DFT results

PBEsol predicts that YPtAlGe [Cmcm] (-3% biaxial strain in the (001) plane) has a density of electronic states g(E) within roughly 0.2 eV on either side of the Fermi level of 0.442 states/eV per atom, an energy difference ΔE with respect to the unstrained lattice of 19.43 meV/atom and a mean in-plane stress σ∥ (positive = tensile) of -5.857 GPa. LDA gives bismuth monoiodide (BiI) [#221] a ΔEf of -0.32 eV/atom. Experimentally, BiI (C2/m) has a formation enthalpy of -13.33 kcal/mol (298 K). rev-vdW-DF2 gives PbSi₉C₂ [#156] a ΔEf of 0.70 eV/atom. r²SCAN predicts that rutile-type palladium(II) fluoride [#136] (input structure in space group 58, Pnnm) has a volume of 13.5 A^3/atom. As measured, it has a volume of 13.87 Å³/atom (diffraction). r²SCAN gives PrLi₂In [#225] a ΔEf of -0.36 eV/atom. LDA predicts that VZrCN [#160] has a theoretical Eg of 0.00 eV. r²SCAN gives Ge₁₃Si₃ [#160] a volume of 22.3 A^3/atom. HSE06 predicts that La3RuSn [Pm-3m] (at 2 GPa) has a volume of 31.0 A^3/atom. HSE06 predicts that CsSiN [P4/nmm] (remark: doubtful: the cells may differ in a second way, such as a distortion that only some of them made, so their differences needn't come from the stated change) has a conduction-band effective mass of 2.69 m0. r²SCAN predicts that Co₈Sn [#139] (moments aligned ferromagnetically) has a volume of 11.8 A^3/atom. PBEsol+SOC predicts that Fe₃Zn [#225] has a total magnetic moment per atom of 1.69 μB/atom. r2SCAN+rVV10 predicts that NbPt₂S₄Te₂ [#12] (remark: doubtful: it includes the strain energy of another functional's geometry) has a ΔEf of -0.48 eV/atom. M06-HF predicts that MgHg2Be2Te5 [R3m] (at 4 GPa) has a theoretical Eg (direct) of 6.466 eV. HSE06 predicts that Ag₅In₃ [#12] (remark: doubtful: the cells may differ in a second way, such as a distortion that only some of them made, so their differences needn't come from the stated change) has a ΔEf of -0.04 eV/atom. r²SCAN gives Ti₃V₃Ir₂ [#155] a ΔEf of -0.58 eV/atom. r²SCAN predicts that Fr₂ZnCdAs₂ [#187] (biaxial ε∥ = +0.5%, (0001) plane) has a (0001) out-of-plane strain of -0.106 %. vdW-DF predicts that nickel trialuminide (NiAl₃) [#47] (biaxial ε∥ = -0.8%, (001) plane) has a frequency of the lowest Γ-point optical mode (negative values denote imaginary frequencies) of 112.2 1/cm. PBEsol predicts that PtCo₂PdNi₄ [#47] has a density of electronic states g(E) within roughly 0.2 eV on either side of the Fermi level of 1.443 states/eV per atom, a spin polarization P close to the Fermi level of -76.13 %, a highest spin moment of any atom of 1.776 μB, a spin-orbit-induced magnetic anisotropy energy (positive for an easy axis) of 0.074 meV/atom, an E_MCA/V (easy axis positive) of 1.020 MJ/m³ and an atomic orbital magnetic moment (most magnetic element) of 0.105 μB. PET-OMat-S (machine-learned potential) gives PtFe₆Ni₇ [#123] a frequency of the lowest Γ-point optical mode (negative values denote imaginary frequencies) of 42.86 1/cm. LDA gives Ti₆C [#162] a ΔEf of -0.24 eV/atom. HSE06 gives Ta₄Ni₃ [#191] a C33 of 426.9 GPa, a C44 of 98.51 GPa, a Poisson's ratio (Voigt–Reuss–Hill average) of 0.261, a polycrystalline longitudinal elastic wave velocity vl of 5.220 km/s, a polycrystalline transverse sound velocity of 2.969 km/s and a Debye characteristic temperature from elastic data of 402.2 K. HSE06 predicts that Rb₃VTe₄ [#217] (same cell size and shape as K₃VTe₄) has a theoretical Eg (direct) of 1.448 eV, a C11 of 34.85 GPa, a C12 of 9.33 GPa and a C44 of -3.41 GPa. HSE06 predicts that Ti₂HfMoC₄ [#12] (biaxial ε∥ = +1.5%, (001) plane) has a density of electronic states g(E) within roughly 0.2 eV on either side of the Fermi level of 0.270 states/eV per atom, an energy difference ΔE with respect to the unstrained lattice of 9.352 meV/atom and a mean in-plane stress σ∥ (positive = tensile) of 9.132 GPa. HSE06 gives RePd₅ [#65] (biaxial ε∥ = +2.4%, (001) plane) a volume of 14.9 A^3/atom. OFR2 gives silver(III) oxide (Ag₂O₃) [#43] (shear strain of +3.38% between the [010] and [001] directions) a theoretical Eg of 0.56 eV. MS1 gives Ba₂PdAu₃Ga₄ [#115] a density of electronic states g(E) within roughly 0.2 eV on either side of the Fermi level of 0.488 states/eV per atom. r2SCAN+rVV10 predicts that GeBiSbTe₄ [#8] (biaxial ε∥ = -3.6%, (100) plane) has an energy difference ΔE with respect to the unstrained lattice of 22.54 meV/atom and a mean in-plane stress σ∥ (positive = tensile) of -3.205 GPa. r²SCAN gives Y₂Zn₂In [#127] a volume of 22.7 A^3/atom. mBJ predicts that theta-alumina (shear strain of +3.38% between the [100] and [010] directions) has a hole conductivity effective mass (directional harmonic mean) of 4.149 m0. SevenNet-0 (machine-learned potential) gives LiIrF6 [R-3m] a volume of 13.5 A^3/atom. Measurements on LiIrF6 (R-3) find a volume of 12.60 Å³/atom (diffraction). r2SCAN+rVV10 predicts that Ni₂AgCu₃ [#123] has a ΔEf of 0.12 eV/atom. rVV10 gives perfluoropentacene (C₂₂F₁₄) [#12] a frequency of the lowest Γ-point optical mode (negative values denote imaginary frequencies) of 22.61 1/cm.